orthorhombic perovskite NaMnF3: calculated and measured properties

Density. Calculations give 3.55 g/cm³ with r²SCAN+U, 3.6 g/cm³ with r²SCAN+U+rVV10, 3.4 g/cm³ with DFT-PBE, 3.57 g/cm³ with DFT-r2SCAN and 3.49 g/cm³ with DFT-HSE06. In the lab it is 3.508 g/cm³ (X-ray density) and 3.48 g/cm³.

Volume. Calculations give 12.4 Å³/atom with r²SCAN+U+rVV10, 12.55 Å³/atom with DFT-PBEsol, 12.82 Å³/atom with PBE0, 12.36 Å³/atom with HSEsol, 12.51 Å³/atom with DFT-r2SCAN, 12.36 Å³/atom with r²SCAN0, 13.42 Å³/atom with BLYP, 12.8 Å³/atom with rVV10, 12.83 Å³/atom with vdW-DF-cx, 12.83 Å³/atom with DFT-HSE06, 11.73 Å³/atom with DFT (LDA), 13.17 Å³/atom with DFT-PBE, 12.85 Å³/atom with PBE+D3 and 13.29 Å³/atom with vdW-DF2. Experiment gives 12.76 Å³/atom (diffraction).

Curie-Weiss temperature. Calculations give -87 K with r²SCAN+U and -87 K with r²SCAN+U fit to orders. Measurements give -117 K (distorted perovskite, from high-temperature susceptibility).

Néel temperature. Calculations give 62 K with r²SCAN+U and 62 K with r²SCAN+U fit to orders, Monte Carlo. Measurements give 67 K (orthorhombic).